Simulation summary

* Sr₂Ti₂AsSbOF₂ (#107), S_O, 1 in 4: HSEsol (remark: doubtful: the cells may differ in a second way, such as a distortion that only some of them made, so their differences needn't come from the stated change) density of states within about 0.4 eV of the Fermi level 0.116 states/eV per atom
* LiCrBr₄ (#10), isolated sheet, 1 layer: HSE06 net magnetic moment 0.50 μB per atom
* CsVCl₆ (#216), Mo_V, 1 in 4: SCAN net spin moment of the cell 1 μB, largest spin moment on one atom 0.784 μB
* RaMnSbF(100) slab (#129), 9.0 Å film: SOGGA (remark: not the ground state) net magnetic moment 0.77 μB per atom
* SrFeO₂Cl (#12): HSE06 (remark: not the ground state) computed band gap 2.75 eV
* RhPdZnAl (#99): r2SCAN density of states within about 0.2 eV of the Fermi level 0.291 states/eV per atom, mean Fermi velocity 6.249 10⁵ m/s
* tungsten diboride(112̄0) slab (#166), 7.5 Å film: HSE06 work function 4.93 eV
* Fe₅Si(010) slab (#65), 5.9 Å film: HSE06 net magnetic moment 2.28 μB per atom
* Ge3Si7C2 (Cm), neutral Si vacancy (site 4 of 7), 36-atom cell: HSE06 density of states within about 0.4 eV of the Fermi level 0.141 states/eV per atom
* Ba2SrUO6 (R-3), neutral Sr-on-Ba antisite, 30-atom cell: r2SCANh computed widest gap near the Fermi level 3.572 eV, computed gap between filled and empty levels 3.572 eV
* BaSr₂CaO₄ (#123): LDA computed band gap 2.05 eV
* Rh₂Pd₃ (#166): r2SCAN+D3(BJ) volume 14.2 Å³ per atom
* BaMg₂Ag₄Zn (#166): r2SCAN volume 22.7 Å³ per atom
* cubic titanium disulfide, Ta_Ti, 1 in 16: HSE06 computed widest gap near the Fermi level 0.233 eV, computed gap between filled and empty levels 0.000 eV [measured: undoped TiS2 (1T, P-3m1): band gap = 0.17 eV]
* TaWCo₃ (#9): PBEsol formation energy -0.10 eV per atom
* Cd₂In₂O₅(112̄0) slab (#160), 5.3 Å film: HSE06 mean distance to the nearest neighbour 2.093 Å, distance between the film's outermost nuclei 3.921 Å, shortest distance between two atoms 2.031 Å
* AlB2-type niobium diboride (#191), Rh_Nb, 1 in 8: HSE06 density of states within about 0.4 eV of the Fermi level 0.268 states/eV per atom
* Cs₂LuAgF₆ (#225): HSE06 computed band gap 5.21 eV
* CaRuCoAs2 (I-4m2), (100) surface, 5.9 Å film: PBEsol (remark: doubtful: the cell's symmetry or starting geometry may have kept it from a lower structure) work function 4.03 eV
* tetragonal Rh₂CoSb(100) slab, 3.9 Å film: HSE06 density of states within about 0.2 eV of the Fermi level 0.383 states/eV per atom, spin polarisation near the Fermi level 3.63 %, largest spin moment on one atom 2.372 μB
* yttrium oxide (#167): MS1 volume 14.7 Å³ per atom [measured: Y2O3 (Ia-3): volume = 15.07 Å³/atom (298 K, diffraction)]
* Ru₂NiCu₅(112̄0) slab (#156), 5.1 Å film: PBEsol work function 4.54 eV
* beta-Al2TiO5 (Cmcm), Ta substituting for Ti, 1 in 6: PET-OMat-S+D3(BJ) (machine-learned potential) substitution energy 1.09 eV
* ZnVAlO₄ (#74), Mg_V, 1 in 4: r2SCAN lattice constant a 5.756 Å, lattice constant b 5.813 Å, lattice constant c 8.322 Å, mean distance from the doped site to its 6 nearest neighbours 2.047 Å, change in volume per atom -0.896 %